Simulation summary

## Zn3Be8SiTe12 in P1
r2SCANh results
magnetic moment: 0.00 μB per atom

## Ba6PbCo2W3O18 in P-3m1
r2SCAN results
magnetic moment: 0.00 μB per atom

## Pd6Cu2AsS in P2
HSE06 results
density: 9.81 g/cm³
energy above competing phases: 68 meV/atom

## Hf6ON2 in P-31m, (0001) surface
r2SCAN results
work function: 4.44 eV

## Sn2TeSe3 in R-3m
HSE06 results
calculated band gap: 0.22 eV

## HfSiS in P4/nmm
r2SCAN results
volume: 16.6 Å³ per atom
lab value: volume = 16.52 Å³/atom (diffraction)

## Be2GaGe2N5 in C2221
HSE06 results
calculated band gap: 4.40 eV

## BaLa2GeS2 in P-3m1, (01-13) surface
r2SCAN results
work function: 2.38 eV

## Pd7Te(111) in Fm-3m
r2SCAN results
remark: on the Pd side of (111), next to Pd
barrier to splitting adsorbed H2S in r2SCAN: 0.07 eV
energy of H2S's fragments side by side in r2SCAN: -1.68 eV
transition-state energy for splitting H2S in r2SCAN: -0.72 eV

## YAl3C3 in P63/mmc
r2SCAN results
density: 3.91 g/cm³
energy above competing phases: -79 meV/atom
cohesive energy: 5.83 eV/atom

## HoErTaB6 in P-6m2, (11-21) surface
r2SCAN+rVV10 results
surface energy: 2.73 J/m²

## Sm4Cd2PdPtO12 in R3
r2SCAN results
remark: 4f moments left out
magnetic moment: 0.00 μB per atom

## LaNiSn3 in Cmmm
r2SCAN results
shear modulus: 47 GPa
Young's modulus: 118 GPa

## BiAl(BO3)2 in R-3c
r2SCAN, under hydrostatic pressure results
bulk modulus under hydrostatic pressure: 165 GPa

## niobium dioxide(100) in P21/c
r2SCAN results
surface energy: 1.21 J/m²

## Co3GaB in Pm-3m, (110) surface
r2SCAN results
surface energy: 1.95 J/m²